Calculated properties

According to SevenNet-0 (machine-learned potential), ScZrC2 (R-3m) has an incompressibility of 205 GPa.

According to PET-MAD-S 1.6 (machine-learned potential), WMo$_3$N$_4$ (P-3m1) has an incompressibility of 303 GPa.

At the MEAM (force field) level, 3C-silicon carbide (F-43m) shows an incompressibility of 230 GPa. Measurements on it find a bulk modulus of 224 GPa (β (cubic)).

According to r²SCAN, tetragonal rutile tin dioxide has an incompressibility of 207 GPa. When SnO2 (P42/mnm) is measured, the bulk modulus is 212.3 GPa (rutile).

At the GGA-PBEsol level, Pb$_3$SnSeTe$_3$ (P4/mmm) shows an incompressibility of 48 GPa.

According to r²SCAN, TaNb$_3$C$_4$ (Pm-3m) has an incompressibility of 319 GPa.

According to GGA-PBE, LuHf2Zr (Pmm2) has an incompressibility of 90 GPa.

According to GGA-PBEsol, GaAlNSb (Pmm2) has an incompressibility of 79 GPa.

According to PET-MAD-S 1.6 (machine-learned potential), CaAlGaSe$_4$ (I-4) has an incompressibility of 28 GPa.

According to SevenNet-l3i5 (machine-learned potential), Pd$_3$Ag$_3$Sn$_2$ (Pmm2) has an incompressibility of 114 GPa.

According to PET-MAD-S 1.6+D3(BJ) (machine-learned potential), silver niobate (Fd-3m) has an incompressibility of 117 GPa.

According to DFT-LDA, SiGe$_7$ (P-43m) has an incompressibility of 77 GPa.

At the SevenNet-0 (machine-learned potential) level, Sr$_2$Ca$_2$Bi$_2$O (Imm2) shows an incompressibility of 28 GPa.

According to DFT-LDA, wurtzite cadmium telluride (relaxed from Cmc2_1) has an incompressibility of 46 GPa. In the lab, CdTe (zincblende, F-43m) shows a bulk modulus of 42.4 GPa.

According to GFN1-xTB (tight binding), NbW$_6$ (Fmmm) has an incompressibility of 281 GPa.

According to MACE-MPA-0 (machine-learned potential), MgZn$_4$CuO$_6$ (P3m1) has an incompressibility of 127 GPa.

According to RPBE, rock salt scandium nitride (Fm-3m) has an incompressibility of 191 GPa. When it is measured, the bulk modulus is 221 GPa (powder, synchrotron XRD in a diamond anvil cell to 53.9 GPa).

According to GGA-PBEsol, Cd2ZnS3 (P3m1) has an incompressibility of 65 GPa.

At the SevenNet-0 (machine-learned potential) level, Pd$_4$GeSi$_3$ (R3) shows an incompressibility of 111 GPa.

According to GGA-PBEsol, Heusler Co$_2$MnGa (Fm-3m) has an incompressibility of 219 GPa.

According to PET-OMat-S+D3(BJ) (machine-learned potential), Hf$_3$Si$_3$N$_8$ (R3) has an incompressibility of 153 GPa.

According to r²SCAN, In$_2$GaN$_3$ (P3m1) has an incompressibility of 152 GPa.

At the GGA-PBE level, Sr2ZrPbO6 (P4/mmm) (on the lattice of Ba2ZrPbO6) shows an incompressibility of 109 GPa.

At the GGA-PBEsol level, L12 titanium trialuminide (Pm-3m) shows an incompressibility of 112 GPa. In the lab, TiAl3 (tI8, I4/mmm) shows a bulk modulus of 105.6 GPa (polycrystal, average of single-crystal constants).

At the GGA-PBE level, Sn$_2$Pb$_3$Si$_3$ (P3m1) shows an incompressibility of 37 GPa.

At the PET-OMat-S (machine-learned potential) level, TaWCo$_6$ (P-6m2) shows an incompressibility of 243 GPa.

At the MACE-MPA-0 (machine-learned potential) level, TiNbN$_2$ (Imma) shows an incompressibility of 283 GPa.

At the PET-OMat-S (machine-learned potential) level, WSiO$_4$ (I-4m2) shows an incompressibility of 46 GPa.

According to DFT-LDA, Ta (Im-3m) has an incompressibility of 224 GPa. When Ta (Im-3m) is measured, the bulk modulus is 196 GPa (298 K).

At the GGA-PBEsol level, Hg2ZnSe3 (I-4m2) shows an incompressibility of 55 GPa.

At the PET-OMat-S (machine-learned potential) level, HfWO$_5$ (Pm) shows an incompressibility of 120 GPa.

According to GGA-PBE, palladium has an incompressibility of 168 GPa. When it is measured, the bulk modulus is 195.4 GPa (0 K, low-temperature limit).